First-principles data

bcc Mo by revPBE -> bulk modulus 251 GPa [measured: bulk modulus = 261.2 GPa (bcc, polycrystal, 298 K)]
Ag3AsO3 (R3c), -2% biaxial strain in the (0001) plane by GGA-PBEsol -> lattice constant a 7.844 angstrom, lattice parameter c 10.65 angstrom, theoretical density 7.839 g/cc, average nearest-neighbor distance ⟨d_NN⟩ 1.977 angstrom, distance from silver to the closest atom in its first coordination shell 2.238 angstrom, maximum first-shell bond length around silver 2.471 angstrom
cubic V4GeS8 by PW91 -> total magnetic moment per atom 0.31 μ_B/atom
Sc2MgO4 (Fd-3m, No. 227) by SCAN -> average volume per atom 11.9 Å³ per atom
ZB GaAs, biaxial ε_∥ = -1.5%, (110) plane by MACE-MPA-0 (machine-learned potential) -> lowest zone-center optical phonon frequency (negative if imaginary) 252.5 1/cm
AlIn5Pt3 (P3m1, No. 156), uniaxial strain ∥ [0001]: -1.5% by MACE-MPA-0 (machine-learned potential) -> average volume per atom 21.8 Å³ per atom
C14 Laves phase Fe2Ti (P6_3/mmc, No. 194) by PET-OMat-S (machine-learned potential) -> E_f -0.29 eV per atom [measured: formation enthalpy = -87.4 kJ/mol]
Nb3Ta2C2N3 (Amm2, No. 38), (001) in-plane biaxial strain of +2%, no out-of-plane cell relaxation by LDA -> N(E) within ~0.2 eV of E_F 0.498 states/eV per atom, E_strain 22.35 meV per atom, mean in-plane stress σ_∥ (positive = tensile) 15.81 GPa
Ga2MnLa (P4/mmm, No. 123), biaxial ε_∥ = -2.4%, (001) plane by MACE-MPA-0 (machine-learned potential) -> average volume per atom 19.6 Å³ per atom
Ga2In2P3Sb (Amm2, No. 38), uniaxial strain ∥ [100]: -1.6% by GGA-PBE -> lattice constant a 4.116 angstrom, b lattice parameter 8.324 angstrom, lattice parameter c 11.99 angstrom, theoretical density 4.718 g/cc, average nearest-neighbor distance ⟨d_NN⟩ 2.487 angstrom, distance from phosphorus to the closest atom in its first coordination shell 2.406 angstrom
AlCu2V6Ca3 (C2/m, No. 12) by GGA-PBE -> E_f 0.34 eV per atom
Ti5Mn2C3 (R-3m) by GGA-PBE -> largest atomic spin magnetic moment 3.200 Bohr magnetons
ZnSiN2 (P3m1, No. 156), uniaxial strain ∥ [1-100]: +1.6% by GGA-PBEsol -> average transverse strain -0.389 %
GeBi4Te7 (P-3m1, No. 164), biaxial ε_∥ = +3%, (0001) plane by HSE06@PBE (remark: doubtful: the step to a band edge, which was taken from another method's bands, may not hold here) -> theoretical band gap 0.47 eV [measured: unstrained GeBi4Te7 (P-3m1): band gap = 0.21 eV (powder, temperature dependence of resistivity in the intrinsic region)]
MnFeCo3Ni3 (R-3m) by WC -> N(E) within ~0.2 eV of E_F 1.196 states/eV per atom, spin polarization near the Fermi level -9.72 %, largest atomic spin magnetic moment 2.698 Bohr magnetons
AuBi (P4/mmm) by SevenNet-l3i5 (machine-learned potential) -> E_f 0.06 eV per atom
Sb2Se3, sheet by GGA-PBE -> EA 4.95 eV
ordered Cd0.5Hg0.5I2, nanosheet by GGA-PBE -> EA 4.89 eV
double perovskite LiSr2ReO6 (Fm-3m) by HSE06@PBE -> theoretical band gap 3.40 eV
AlRh (P3m1, No. 156) by GGA-PBE -> elastic stiffness coefficient c13 79.42 GPa, elastic stiffness coefficient c33 327.5 GPa, elastic stiffness coefficient c44 33.66 GPa, Poisson's ratio from the Hill-averaged bulk and shear moduli 0.322, v_L (polycrystal) 5.497 km/s, isotropic aggregate V_S 2.815 km/s
ordered Zr0.5Hf0.5N (P4/mmm, No. 123) by GGA-PBE -> average volume per atom 11.9 Å³ per atom
Al4GaInN6 (P3m1, No. 156), at 7.5 GPa by GGA-PBEsol -> (V − V_0)/V_0 -3.688 %
L10 AuPd (P4/mmm, No. 123) by GGA-PBE (remark: doubtful: it includes the strain energy of another functional's geometry) -> total energy with respect to the R-3m-ordered phase -18.36 meV per atom
ordered Hg0.5Zn0.5Se (P6_3mc, No. 186) by Stillinger-Weber (force field) -> elastic stiffness coefficient c44 17.46 GPa, Poisson's ratio from the Hill-averaged bulk and shear moduli 0.331, v_L (polycrystal) 3.572 km/s, isotropic aggregate V_S 1.795 km/s, Debye temperature Θ_D from the average sound velocity 204.2 K